DFT results

| compound | symmetry | case | method | result | measured |
|---|---|---|---|---|---|
| monoclinic HfTiNb2N4 | #10 | - | r2SCAN+rVV10 | average DOS within approximately ±0.2 eV of the Fermi level 0.387 states/eV per atom | - |
| orthorhombic Ba3Al2Si2 | #71 | ε_biax = +1% in the (001) plane | PBEsol | average DOS within approximately ±0.2 eV of the Fermi level 0.509 states/eV per atom; energy difference ΔE with respect to the unstrained lattice 1.285 meV atom⁻¹; average in-plane normal stress (+ tensile, − compressive) 0.741 GPa | - |
| tetragonal Pb3HfSn2O9 | #123 | at a pressure of 5 GPa | HSE06@PBE | theoretical minimum direct energy gap 3.947 eV | - |
| trigonal PtReS2Se2 | #156 | - | PBE | average DOS within approximately ±0.2 eV of the Fermi level 0.784 states/eV per atom | - |
| rhombohedral TeO3 | #167 | at a pressure of 15 GPa | r2SCAN+rVV10 | volume per atom 10.2 Å^3/atom | TeO3 (R-3c) at ambient pressure: volume 11.35 Å³/atom (diffraction) |
| rhombohedral MnCoC2O6 | #148 | ε_biax = -1.5% in the (0001) plane | PBE | volume per atom 9.9 Å^3/atom | - |
| monoclinic AlB7N6P2 | #6 | - | optB88-vdW | average DOS within approximately ±0.4 eV of the Fermi level 0.113 states/eV per atom | - |
| tetragonal BaFe2As2 | - | (001)-plane biaxial strain: +3%, cell clamped out of plane | PBEsol | mean nearest-neighbour distance 2.543 Å; shortest As nearest-neighbour distance 2.318 Å; longest center-to-vertex distance in the As coordination polyhedron 2.318 Å | - |